- BaSnZrTiO$_{6}$ (P4mm), -0.75% (001) biaxial strain: PBEsol mean atomic volume 13.7 Å³ per atom
- ordered Pb$_{2}$CdO$_{2}$Br$_{0.5}$Cl$_{1.5}$ (P1), -1.5% (010) biaxial strain: r2SCAN+rVV10 mean atomic volume 21.4 Å³ per atom
- C$_{20}$H$_{10}$N$_{4}$S$_{2}$ (P-1), at 1 GPa: rVV10 mean atomic volume 10.4 Å³ per atom
- scandium bromide (ScBr$_{3}$) (P6$_{3}$/m): MS0 mean atomic volume 36.4 Å³ per atom
- Mg$_{2}$PbHg$_{4}$Se$_{7}$ (R3m), at 1 GPa: HSE06 mean atomic volume 29.3 Å³ per atom
- TlGaTe2 (I4/mcm): r2SCAN mean atomic volume 31.8 Å³ per atom; vs observed: volume = 30.48 Å³/atom (diffraction)
- La$_{4}$PtO$_{8}$ (Cmmm), at 6 GPa: PBEsol mean atomic volume 13.5 Å³ per atom
- Zr2AlC MAX phase (P63/mmc): r2SCAN+SOC mean atomic volume 17.4 Å³ per atom